GGA-PBEsol gives a (11-20)-oriented surface of rhombohedral NaAcTe2 in R-3m, no. 166 (4.7 Å film) an electron affinity of 2.64 eV.
GGA-PBEsol predicts that a (001)-oriented surface of monoclinic Pd5Ag2 in C2/c, no. 15 (10.7 Å film) has an electronic DOS in a window of about ±0.2 eV centered on the Fermi energy of 1.597 states/eV per atom.
PET-OMat-S (machine-learned potential) predicts that Sn replacing C (Sn_C) (site 6 of 8) in monoclinic W3Si5C8 in Pm, no. 6 (1 in 16) has a substitution energy E_sub of 3.57 eV.
r²SCAN predicts that a neutral vacancy on the Si sublattice (V_Si) in tetragonal Ge11Si in P-4m2, no. 115 (48-atom cell) has a calculated E_gap (HOMO-LUMO) of 0.000 eV.
PET-OMat-S (machine-learned potential) gives a (100)-oriented surface of tetragonal TaMo2B2 in P4/mbm, no. 127 (9.1 Å film) a surface energy γ of 2.78 J/m2.
HISS predicts that a (110)-oriented surface of tetragonal Co5Si in P4/mmm, no. 123 (7.3 Å film) (remark: doubtful: the cells may be in different spin or electronic states, so their differences needn't come from the stated change) has a total magnetic moment per atom of 1.48 Bohr magnetons per atom.
r²SCAN gives orthorhombic Au5CuNi3 in Fmm2, no. 42 an electronic DOS in a window of about ±0.4 eV centered on the Fermi energy of 1.006 states/eV per atom.
HSE predicts that Ti2TaNbC4 in I4/mmm has an electronic DOS in a window of about ±0.4 eV centered on the Fermi energy of 0.236 states/eV per atom.
GGA-PBEsol gives a (100)-oriented surface of orthorhombic YRuO3 in Pnma, no. 62 (8.7 Å film) an electronic DOS in a window of about ±0.2 eV centered on the Fermi energy of 0.569 states/eV per atom, a degree of spin polarisation around EF of -7.16 % and a largest atomic spin magnetic moment of 0.194 μB.
HSEsol gives a 2D slab of trigonal GeS in P3m1, no. 156 (1 layer) (remark: doubtful) an ionization energy of 7.13 eV. Measurements on GeS (orthorhombic layered, Pnma) find an ionisation energy of 5.74 eV (XPS).
vdW-DF-C09 gives a thin (001)-oriented layer of LuSn2 (about 8 Å thick) a work function of 3.79 eV.
PET-OMat-S (machine-learned potential) gives a (10-10)-oriented surface of trigonal Y3Ag2Al in P-3m1, no. 164 (4.4 Å film) a surface energy γ of 0.98 J/m2.
SevenNet-l3i5 (machine-learned potential) gives a (010)-oriented surface of alpha-Li2IrO3 (12.6 Å film) a surface energy γ of 1.76 J/m2.
r²SCAN gives a neutral vacancy on the Mn sublattice (V_Mn) in a sheet of MnAsSe4 (36-atom cell) an electronic DOS in a window of about ±0.4 eV centered on the Fermi energy of 0.431 states/eV per atom, a degree of spin polarisation around EF of 10.16 %, a net magnetic moment of the simulation cell (spin only) of 10.99 μB and a largest atomic spin magnetic moment of 3.174 μB.
GGA-PBEsol predicts that Cl replacing O (Cl_O) (site 4 of 5) in monoclinic RbLaW2O8 in C2/m, no. 12 (1 in 16) has a net magnetic moment of the simulation cell (spin only) of 1 μB.
GGA-PBEsol predicts that FeSeO4 in Pmn21 (remark: not the ground state) has a total magnetic moment per atom of 0.67 Bohr magnetons per atom.